compound & space group & system & functional & remark & result & experimental value \\
\hline
rhombohedral barium titanate & - & under biaxial strain of +3% in the (0001) plane & rigid-ion Morse (force field) & doubtful & energy difference ΔE with respect to the unstrained lattice 25.16 meV/atom; avg. in-plane stress (+ = tension) 9.926 GPa & - \\
Bi$_4$SeTe$_5$ & - & nanosheet, +1.2% in-plane uniaxial strain perpendicular to the shortest lattice vector & HSE06@PBE & - & CBM depth below vacuum 4.36 eV & - \\
rhombohedral TiTaNb$_2$N$_4$ & R$\bar{3}$m, no. 166 & - & DFT (PBEsol) & - & D(E) averaged from about 0.2 eV below to about 0.2 eV above E$_F$ 0.421 states/eV per atom & - \\
Cr3Si & Fm-3m & - & DFT (PBEsol) & without LO-TO splitting & ω$_{max}$(Γ) 390 cm^-1 & - \\
Ca2Hg3Ge & R-3m & - & DFT (PBE) & - & ΔE$_f$ -0.30 eV/atom & - \\
rhombohedral CoSnS$_3$ & R3c, no. 161 & FM ordering & HSE06 hybrid DFT & - & calculated E$_{gap}$ 0.00 eV & - \\
cubic YCd & Pm$\bar{3}$m, no. 221 & cell parameters taken from YZn & optB88-vdW & doubtful: the average over energy may be far from the value at the Fermi level itself, and can even change the other way & D(E) averaged from about 0.2 eV below to about 0.2 eV above E$_F$ 1.336 states/eV per atom & - \\
trigonal PdNiGe & P3m1, no. 156 & under biaxial strain of -0.8% in the (0001) plane & AM05 & - & D(E) averaged from about 0.2 eV below to about 0.2 eV above E$_F$ 0.475 states/eV per atom & - \\
monoclinic lead sulfite & P2$_1$/m, no. 11 & - & TPSS & doubtful: it includes the strain energy of another functional's geometry & ΔE$_f$ -1.26 eV/atom & PbSO3 (phase not stated): formation enthalpy -669.9 kJ/mol (298 K) \\
SnGeSeTe & - & nanosheet, +0.8% in-plane uniaxial strain perpendicular to the shortest lattice vector & PBE+D3(BJ) & - & energy difference ΔE with respect to the unstrained lattice 0.143 meV/atom; uniaxial membrane stress (negative in compression) 0.114 N/m & - \\
h-boron nitride & - & uniaxial strain ∥ [11$\bar{2}$0]: -2.4% & GFN1-xTB (tight binding) & doubtful & directional harmonic mean hole mass ⟨1/m$_h$*⟩⁻¹ 1.234 m_e & - \\
hexagonal InGaS$_2$ & P6$_3$mc, no. 186 & - & PBE+D3(BJ) & without LO-TO splitting & ω$_{max}$(Γ) 329 cm^-1 & - \\
monoclinic Cs$_2$Sn$_4$Cl$_5$Br$_5$ & Cm, no. 8 & uniaxial strain ∥ [100]: -1.2% & HSE06@PBE & - & calculated minimum direct energy gap 3.846 eV & - \\
rhombohedral Y$_2$MgP$_2$Br$_2$ & R3m, no. 160 & - & TPSS & - & directional harmonic mean hole mass ⟨1/m$_h$*⟩⁻¹ 1.702 m_e & - \\
In2O3 & C2/m & +1% biaxial strain in the (100) plane & r2SCAN meta-GGA & - & volume per atom 13.4 Å^3/atom & unstrained In2O3 (R-3c): volume 12.61 Å³/atom (diffraction) \\
RbBe2BO3F2 & R32 & on the lattice of KBe2BO3F2 & AM05 & doubtful & directional harmonic mean hole mass ⟨1/m$_h$*⟩⁻¹ 2.524 m_e & - \\
WSSe & - & nanosheet, uniaxially strained by +4% along a shortest lattice vector & GFN1-xTB (tight binding) & - & energy difference ΔE with respect to the unstrained lattice 14.76 meV/atom; uniaxial membrane stress (negative in compression) 3.684 N/m & - \\
rhombohedral Ti$_3$TaCo$_{12}$ & R$\bar{3}$m, no. 166 & - & r2SCAN meta-GGA & doubtful: it includes the strain energy of another functional's geometry & ΔE$_f$ -0.07 eV/atom & - \\
WSnS2Te2 & Imm2 & +0.5% biaxial strain in the (100) plane & DFT (PBE) & - & D(E) averaged from about 0.4 eV below to about 0.4 eV above E$_F$ 0.437 states/eV per atom & - \\
InGa$_5$Te$_5$Se & - & nanosheet, biaxial strain ε$_∥$ = +2.25% & HSE06@PBE & - & calculated minimum direct energy gap 1.807 eV & - \\
rock-salt aluminum arsenide & - & - & r2SCAN meta-GGA & - & ΔE$_f$ -0.27 eV/atom & AlAs (F-43m): formation enthalpy -116.32 kJ/mol, or -0.60279 eV/atom (298.15 K) \\
trigonal TiPbS$_2$Se$_2$ & P3m1, no. 156 & +1.5% (0001) biaxial strain, out-of-plane dimension fixed & rev-vdW-DF2 & - & mean nearest-neighbour distance 2.627 angstrom; shortest Ti–neighbor distance in the first coordination shell 2.474 angstrom; first-shell Ti bond distance (max.) 2.639 angstrom & - \\
Li2MnF6 & P42/mnm & -0.8% biaxial strain in the (001) plane & MACE-MPA-0 (machine-learned potential) & - & energy difference ΔE with respect to the unstrained lattice 0.464 meV/atom; avg. in-plane stress (+ = tension) -0.862 GPa & - \\
rhombohedral Sn$_3$SiO$_8$ & R$\bar{3}$, no. 148 & under biaxial strain of -1% in the (0001) plane & DFT (PBEsol) & - & average electron effective mass 0.19 m_e & - \\